Calculated properties

[rSCAN] cubic BaSe (Fm-3m), on the lattice of BaTe: Hill shear modulus = 14.61 GPa, Young's modulus (Voigt–Reuss–Hill average) = 33.12 GPa, elastic stiffness constant C11 = 30.48 GPa, elastic stiffness constant C12 = 7.37 GPa, elastic stiffness constant C44 = 17.09 GPa
[PBE] rhombohedral Ga2PSb (R3m): mass density = 4.795 g/cc, average distance from each atom to its closest neighbor = 2.465 Å, unit-cell edge length a = 4.146 Å, c = 20.39 Å, average Ga-site bond length (4 nearest neighbors) = 2.545 Å
[PET-OMAD-S (machine-learned potential)] orthorhombic PbSi3C4 (Amm2), Imm2 order: volume per atom = 12.1 Å³/atom
[PBE] D8m Mo5Si3: volume per atom = 14.4 Å³/atom; vs measured: volume 14.17 Å³/atom (diffraction)
[PET-OMAD-S (machine-learned potential)] Pb2ZnS2Se (I-4m2) (remark: without LO-TO splitting): highest phonon wavenumber at q = 0 (without LO–TO splitting) = 276 1/cm
[PBEsol] cubic Hg4Se3S (P-43m), -2.4% biaxial strain in the (001) plane: E_strained − E_unstrained = 4.099 meV/atom, average in-plane normal stress (+ tensile, − compressive) = -0.981 GPa
[MS2] NiAs-type MgTe: volume per atom = 25.9 Å³/atom; vs measured: MgTe (P63mc): volume 32.42 Å³/atom (diffraction)
[LDA] MgZnO2 (R-3m), +2.4% uniaxial strain along [0001], other dimensions held: conduction-band effective mass = 0.25 m_e
[WC] CaMg2Sb2 (P-3m1): elastic stiffness constant C33 = 68.23 GPa, elastic stiffness constant C44 = 30.12 GPa, Poisson's ratio from the Hill-averaged bulk and shear moduli = 0.229, longitudinal wave velocity of the polycrystalline aggregate = 4.496 km/s, transverse acoustic velocity vT in polycrystalline form = 2.666 km/s, Debye temperature from elastic constants = 289.0 K; vs measured: longitudinal speed of sound 4.33 km/s (polycrystal), transverse speed of sound 2.716 km/s (polycrystal)
[PBEsol] Ca2PbO4 (Pbam): hole effective mass (harmonic mean over directions) = 1.763 m_e
[PBE+D3(BJ)] hexagonal WS2 (P6_3/mmc), +2% biaxial strain in the (0001) plane: E_strained − E_unstrained = 12.64 meV/atom, average in-plane normal stress (+ tensile, − compressive) = 5.617 GPa
[PBEsol] Ba3Ru2O7 (I4/mmm), +1% uniaxial strain along [001]: unit-cell edge length a = 3.936 Å, c = 21.53 Å, mass density = 7.227 g/cc, average distance from each atom to its closest neighbor = 2.176 Å, shortest center-to-vertex distance in the O coordination polyhedron = 1.968 Å, longest O bond length in the first coordination shell = 2.067 Å